compound; space group; case; theory; computed band gap [eV]; experimental value
rhombohedral Al2 Ti5 V1; No. 166; -; HSE06; 0.00; -
trigonal Cd1 Te3 Zn2; No. 156; -; LDA; 0.63; -
tetragonal Ni1 Pt2 Zn1; No. 139; spin-polarized, FM; HSE06; 0.00; -
tetragonal Ni1 Ta3 W2; No. 123; applied [001]–[100] shear of +4.5%; PBEsol; 0.00; -
La2Ir4GeSi3; P-4m2; -1.2% biaxial strain in the (001) plane; N12; 0.00; -
trigonal Ge6 S1 Se3 Te2; No. 156; under biaxial strain of +1% in the (0001) plane; HSE06; 0.83; -
Pb4Cd2Te5Se; C2/m; -; HSE06; 0.37; -
hexagonal C1 In1 Ti1 W1; No. 186; -; r2SCAN+rVV10; 0.00; -
tetragonal Co1 Ta2; No. 140; under biaxial strain of +2% in the (110) plane; PBEsol; 0.00; unstrained Co1 Ta2 (C16, I4/mcm): band gap 0 eV (a metal, no gap)
monoclinic Rb1 Ru1 Se2; No. 15; P = 1.5 GPa; HSE06; 0.00; -
2H-tungsten disulphide; No. 194; applied [1-100]–[0001] shear of +1.2%; LDA+SOC; 1.00; WS2 (layered van der Waals crystal, P63/mmc): band gap 1.4 eV (300 K, ionic liquid-gated ambipolar transistor transfer curves)
monoclinic Mo1 S2 Se4 Sn2; No. 12; -; v2-sregTM; 0.00; -